Computed values

DFT-r2SCAN predicts that LiCuSi (space group Cmcm) has a net moment of 0.0 μB/atom.
DFT-r2SCAN gives Cs3ZnH5 (space group I4/mcm) a net moment of 0.0 μB/atom.
DFT-r2SCAN gives TlMo6Se8 (space group R-3) a net moment of 0.0 μB/atom.
DFT-r2SCAN gives orthorhombic Tl2PtSe2 (space group Pbam, orthorhombic) a net moment of 0.0 μB/atom.
DFT-PBE gives orthorhombic Dy2Ni3B6 (space group Cmmm, orthorhombic) (remark: 4f moments left out) a net moment of 0.0 μB/atom.
r²SCAN+D4 predicts that triclinic C2NS5Cl (space group P1, triclinic) has a net moment of 0.0 μB/atom.
DFT-r2SCAN predicts that orthorhombic scandium sesquitelluride (space group Fddd, orthorhombic) has a net moment of 0.0 μB/atom.
HSEsol predicts that trigonal RbPSe3 (space group P3121, trigonal) has a net moment of 0.0 μB/atom.
DFT-PBE predicts that orthorhombic SrBiO2Br (space group Cmcm, orthorhombic) has a net moment of 0.0 μB/atom.
DFT-r2SCAN gives Ba2Zn2GaGe (space group Pmmn) a net moment of 0.0 μB/atom.
DFT-r2SCAN gives hexagonal LaPt2 (space group P6/mmm, hexagonal) (remark: the magnetic order is undecided) a net moment of 0.1 μB/atom.
DFT-r2SCAN predicts that hexagonal thorium oxide difluoride (space group P63/mmc, hexagonal) has a net moment of 0.0 μB/atom.
DFT-r2SCAN gives trigonal Ti2Cu4Sn3 (space group P3m1, trigonal) a net moment of 0.0 μB/atom.
DFT-r2SCAN predicts that tetragonal trilithium niobate (space group I-42m, tetragonal) has a net moment of 0.0 μB/atom.
r²SCAN+U gives monoclinic BaFeO3 (space group Cm, monoclinic) a net moment of 0.0 μB/atom. Measurements on BaFeO3 (cubic perovskite, Pm-3m) find a saturation moment per atom of 0.7 μB (powder, in a saturating field, magnetisation).
DFT-r2SCAN predicts that tetragonal Ca2TiF6 (space group I4/mmm, tetragonal) has a net moment of 0.2 μB/atom.